According to r²SCAN, Mg$_{2}$Sn$_{3}$O$_{8}$ in P6$_{3}$mc has a cell parameter a of 6.254 angstrom and a lattice parameter c of 9.307 angstrom.
At the rigid-ion Morse (force field) level, Ba$_{2}$SrCaZr$_{4}$O$_{12}$ in I4/mmm shows a highest phonon frequency at q = 0 for the cell used in the calculation of 967.4 cm-1.
According to GGA-PBEsol, the (10-10) InAlS$_{3}$ surface in P6$_{3}$/mmc (6.8 Å film) has an ionization potential of 5.74 eV.
At the GGA-PBE level, the (11-20) ordered Mg$_{0.5}$Zn$_{0.5}$Se surface in P3m1 (8.2 Å film) shows a theoretical smallest valence-to-conduction band gap at the same k-point of 2.453 eV.
According to DFT-LDA, the (001) surface of W2Mo in Fmmm (6.7 Å film) has a surface energy per unit area of 3.89 J m-2.
At the optB88-vdW level, the (110) ordered Hf$_{0.5}$Ti$_{0.5}$Si$_{2}$ surface in F222 (8.4 Å film) shows an electronic DOS in a window of about ±0.2 eV centered on the Fermi energy of 0.585 states/eV per atom.
According to MACE-MPA-0 (machine-learned potential), a neutral Zr vacancy in ZrTi2N3 in P-3m1 (24-atom cell, from the pure elements) has a formation energy E$_{f}$ of 2.94 eV.
Experimentally, SnO2 (P42/mnm) has an electron affinity of 4.8 eV. According to PBE+D3, the (100) surface plane of cassiterite (SnO$_{2}$) (4.8 Å film) has an electron affinity (EA) of 6.69 eV.
At the GGA-PBEsol level, Al$_{2}$CO in P-6m2 shows a V/N of 10.5 Å³/atom.
At the r²SCAN+rVV10 level, a sheet of GeCr2SiSe6 shows a net magnetization of 0.60 μB per atom.
At the GGA-PBEsol level, InScZnO$_{4}$ in R3m shows an electron band mass of 0.26 m₀.
According to GGA-PBE, In$_{3}$Al$_{2}$GaP$_{2}$As$_{4}$ in C2 has a directionally averaged hole effective mass (harmonic mean) of 0.105 m₀ and a mixing energy relative to In$_{3}$Ga$_{3}$P$_{2}$As$_{4}$ and In$_{3}$Al$_{3}$P$_{2}$As$_{4}$ in the P2 structure of 2.639 meV/atom.
According to vdW-DF-C09, Cl substituting for O (site 1 of 4) in LaYTa2O8 in P2 (6.25% Cl) has a theoretical maximum gap around the Fermi energy of 3.003 eV and a theoretical energy of the lowest unoccupied state relative to the highest occupied state of 0.223 eV.
At the GGA-PBEsol level, the (10-10) MoP surface in P6$_{3}$/mmc (11.1 Å film) shows an average distance from each atom to its closest neighbor of 2.388 angstrom, a separation of the film's two opposite outermost atomic planes of 10.22 angstrom and a shortest interatomic contact of 2.297 angstrom.
According to HSE06@PBE, the (11-20) 2H-AgAlO$_{2}$ surface (5.8 Å film) has an electron affinity (EA) of 3.46 eV.
According to GGA-PBE, the (10-11) ilmenite NaSbO$_{3}$ surface in R-3 (13.5 Å film) has an electron affinity (EA) of 4.52 eV.
Measurements on BaS (Fm-3m) find a volume of 32.58 Å³/atom (diffraction). At the GGA-PBEsol level, rock-salt BaS in Fm-3m shows a V/N of 31.9 Å³/atom.
At the GGA-PBEsol level, the (11-20) Ca$_{2}$N surface in R-3m (3.6 Å film) shows an electronic DOS in a window of about ±0.2 eV centered on the Fermi energy of 0.389 states/eV per atom.
According to r²SCAN, TiSn$_{2}$SiO$_{8}$ in C2/m has a theoretical E$_{gap}$ of 2.05 eV.
According to HSE, Te$_{\mathrm{Br}}$ in LiCrPBr in P3m1 (1 in 9) has a theoretical maximum gap around the Fermi energy of 0.696 eV, a theoretical energy of the lowest unoccupied state relative to the highest occupied state of 0.000 eV, a total spin magnetic moment of the cell of 26 Bohr magnetons and a maximum local spin moment of 3.270 Bohr magnetons.
According to PET-MAD-S 1.6 (machine-learned potential), the (11-20) Hg$_{3}$STe$_{2}$ surface in P3m1 (8.9 Å film) (remark: doubtful: the cells may differ in a second way, such as a distortion that only some of them made, so their differences needn't come from the stated change) has a surface energy per unit area of 0.13 J m-2.
According to DFT-LDA, the (001) monoclinic HfO$_{2}$ surface (10.5 Å film) has an ionization potential of 7.40 eV.
At the GGA-PBE level, S substituting for N in BN in I-4m2 (under -2% of biaxial strain in the (001) plane, 1 in 16) shows a cell parameter a of 2.511 angstrom, a lattice parameter c of 3.759 angstrom, a mean distance between the dopant and its 4 nearest neighbours of 1.787 angstrom and a change in average atomic volume of 2.827 %.
At the DFT-LDA level, delafossite PdCoO2 in R-3m shows an electronic DOS in a window of about ±0.4 eV centered on the Fermi energy of 0.307 states/eV per atom.